{"compound": "Bi2SbSe3", "space_group": "P-3m1, trigonal", "method": "PET-OMat-S (machine-learned potential)", "cell volume per atom [A^3/atom]": 27.6}
{"compound": "RbKMg2F6", "space_group": "Fm-3m, cubic", "method": "vdW-DF2", "me* [mₑ]": 0.50}
{"compound": "CrPd3Co2O6", "space_group": "C2/m", "system": "+0.75% biaxial strain in the (001) plane", "method": "PET-OMat-S (machine-learned potential)", "elastic strain energy [meV/atom]": 1.179, "average in-plane normal stress (+ tensile, − compressive) [GPa]": 2.238}
{"compound": "Ru9Rh", "space_group": "P-6m2, hexagonal", "system": "-2% isotropic strain within the (0001) plane", "method": "DFT-r2SCAN", "density of electronic states g(E) within roughly 0.2 eV on either side of the Fermi level [states/eV per atom]": 0.787, "elastic strain energy [meV/atom]": 25.13, "average in-plane normal stress (+ tensile, − compressive) [GPa]": -15.66}
{"compound": "CuIn", "space_group": "R-3m, rhombohedral", "method": "WC", "density of electronic states g(E) within roughly 0.2 eV on either side of the Fermi level [states/eV per atom]": 0.407, "mean Fermi velocity ⟨vF⟩ [10⁵ m/s]": 10.94}
{"compound": "barium boride", "space_group": "Pm-3m, cubic", "measured": "Young's modulus 385.4 GPa (293 K)", "method": "PET-OMAD-S (machine-learned potential)", "Hill shear modulus [GPa]": 147.7, "Young's modulus (Voigt–Reuss–Hill average) [GPa]": 332.2, "elastic stiffness coefficient c11 [GPa]": 387.0, "elastic stiffness coefficient c12 [GPa]": 27.85, "elastic stiffness coefficient c44 [GPa]": 129.5, "Poisson's ratio νH in the Hill approximation": 0.125}
{"compound": "Hf3ZrO8", "space_group": "P-42m", "system": "+2% biaxial strain in the (001) plane", "method": "DFT-PBEsol", "remark": "doubtful", "minimum first-shell distance around Hf [angstrom]": 2.061}
{"compound": "TiRu3O8", "space_group": "C2/m, monoclinic", "system": "-3% [001] uniaxial strain", "method": "DFT-r2SCAN", "cell volume per atom [A^3/atom]": 10.4}
{"compound": "WVS4", "space_group": "P-6m2, hexagonal", "system": "applied [0001]–[11-20] shear of +1.5%", "method": "PBE+D3(BJ)", "avg. NN distance rNN [angstrom]": 2.375, "minimum first-shell distance around V [angstrom]": 2.345, "maximum distance from V to its first-shell neighbors [angstrom]": 2.349}
{"compound": "Ta3Si5", "space_group": "P4/mmm, tetragonal", "system": "at 15 GPa", "method": "DFT-PBE", "theoretical energy band gap [eV]": 0.00}
{"compound": "ZnSn2O5", "space_group": "Cmcm, orthorhombic", "method": "DFT-PBEsol", "cell volume per atom [A^3/atom]": 13.2}
{"compound": "tetragonal chromium monoboride", "measured": "CrB (Cmcm): volume 8.55 Å³/atom (diffraction)", "method": "DFT-PBE", "cell volume per atom [A^3/atom]": 8.3}
{"compound": "ZB indium monoarsenide", "system": "+1.2% isotropic strain within the (111) plane", "method": "CHGNet 0.3.0 (machine-learned potential)", "elastic strain energy [meV/atom]": 1.016, "average in-plane normal stress (+ tensile, − compressive) [GPa]": 0.433}
{"compound": "Ge3Si5", "space_group": "Cm", "system": "+0.75% uniaxial strain along [100]", "method": "Tersoff (force field)", "remark": "without LO-TO splitting", "highest phonon wavenumber at q = 0 (without LO–TO splitting) [cm^-1]": 510}
{"compound": "ScTaPd6", "space_group": "P4/mmm", "system": "-3% uniaxial strain along [110]", "method": "DFT-PBE", "theoretical energy band gap [eV]": 0.00}
{"compound": "hafnium(IV) silicate", "space_group": "Cmmm, orthorhombic", "system": "at 1.5 GPa", "method": "DFT-PBEsol", "maximum distance from Si to its first-shell neighbors [angstrom]": 1.873, "volumetric change [%]": -0.572}
{"compound": "CoAl2Cu", "space_group": "P-6m2, hexagonal", "method": "DFT-PBEsol", "density of electronic states g(E) within roughly 0.2 eV on either side of the Fermi level [states/eV per atom]": 0.681, "mean Fermi velocity ⟨vF⟩ [10⁵ m/s]": 3.668, "highest spin moment of any atom [μB]": 0.000}
{"compound": "Be3MgO4", "space_group": "I-42m, tetragonal", "method": "PBE0", "theoretical minimum direct band gap [eV]": 8.457}
{"compound": "BaHfInSn2", "space_group": "Cmmm, orthorhombic", "method": "DFT-PBE", "density of electronic states g(E) within roughly 0.2 eV on either side of the Fermi level [states/eV per atom]": 0.657}
{"compound": "MgPt2", "space_group": "Fd-3m, cubic", "method": "DFT-PBE", "mass per unit volume [g/cm^3]": 13.05, "avg. NN distance rNN [angstrom]": 2.804, "lattice constant a [angstrom]": 7.500, "average of the 16 shortest interatomic distances from the Mg site [angstrom]": 3.144}
{"compound": "carbon", "system": "two-dimensional structure, in-plane strain: +2%, biaxial", "method": "AIREBO (force field)", "elastic strain energy [meV/atom]": 25.73, "average in-plane stress (tensile positive) [N/m]": 7.691}
{"compound": "Ba3IrMn2O9", "space_group": "R-3m", "method": "PBE+U", "magnetization M [μB/atom]": 0.53}
{"compound": "CsVBr3", "space_group": "P63/mmc", "system": "+4.5% biaxial strain in the (10-10) plane, other dimensions held", "measured": "unstrained CsVBr3 (CsNiCl3 type, P63/mmc): ordered moment 1.8 μB (for V, extrapolated to 0 K, neutron diffraction)", "method": "RPBE", "remark": "not the ground state", "highest spin moment of any atom [μB]": 2.513}
{"compound": "Rb2HfClI5", "space_group": "I4mm", "system": "at 2 GPa", "method": "DFT-HSE06", "theoretical energy band gap [eV]": 2.70}